Computed values

- InAl3As2P2 in Amm2, 3/3 superlattice: GFN1-xTB (tight binding) volume per atom 22.6 Å³ per atom
- ZrCrN2 in P4/mmm: PBE volume per atom 10.9 Å³ per atom
- Ti2Sn in P63/mmc: PBEsol volume per atom 17.7 Å³ per atom [measured: volume = 17.81 Å³/atom (diffraction)]
- Pb2CSn in P3m1: PBE volume per atom 26.7 Å³ per atom
- LiAg in R-3m, 1/1 superlattice: PET-OMat-S (machine-learned potential) volume per atom 16.6 Å³ per atom [measured: LiAg (Pm-3m): volume = 15.90 Å³/atom (diffraction)]
- GeC3 in P-4m2: PBEsol volume per atom 8.7 Å³ per atom
- Sn2Pb2Se2TeS in P4/mmm, 2/2 superlattice: r²SCAN volume per atom 29.1 Å³ per atom
- YFeNi3Pt in P-6m2: MACE-MPA-0 (machine-learned potential) volume per atom 14.9 Å³ per atom
- TiSnO4 in Pmma, 2/2 superlattice: rigid-ion Morse (force field) volume per atom 12.3 Å³ per atom
- Al3Ga3P4As2 in Cm, 1 + 1 superlattice: PBEsol+D3 volume per atom 21.0 Å³ per atom
- Hg2SiGeN4 in P3m1, 2 + 2 superlattice: MACE-MPA-0 (machine-learned potential) volume per atom 13.4 Å³ per atom
- PdNiGeSi in Pm: r²SCAN+rVV10 volume per atom 13.9 Å³ per atom